{"compound": "LaCo2B2", "space_group": "I4/mmm, #139", "method": "PBEsol+DMFT", "computed E_gap [eV]": 0.00, "measured": "band gap = 0 eV (metallic, no gap)"}
{"compound": "Ti2NP", "space_group": "R3m, #160", "system": "constrained to the Ti2NAs lattice", "method": "DFT-HSE06", "computed E_gap [eV]": 0.00}
{"compound": "silver metaborate (AgBO2)", "space_group": "C2/c, #15", "method": "HSE06+D3", "computed E_gap [eV]": 3.26}
{"compound": "WRu3Al2", "space_group": "P4/mmm, #123", "method": "HISS", "computed E_gap [eV]": 0.00}
{"compound": "Hg2Te2Se3S", "space_group": "Cm, #8", "method": "CAM-B3LYP+SOC", "computed E_gap [eV]": 3.38}
{"compound": "GaY2ScN4", "space_group": "Cm, #8", "method": "DD-PBE0", "computed E_gap [eV]": 1.60}
{"compound": "VPd3", "space_group": "Pm-3m", "system": "+2.25% uniaxial strain along [111], other dimensions held", "method": "PBEsol+DMFT", "remark": "not the ground state", "computed E_gap [eV]": 0.00}
{"compound": "MgHgZn2S4", "space_group": "P3m1, #156", "method": "DFT-HSE06", "computed E_gap [eV]": 2.03}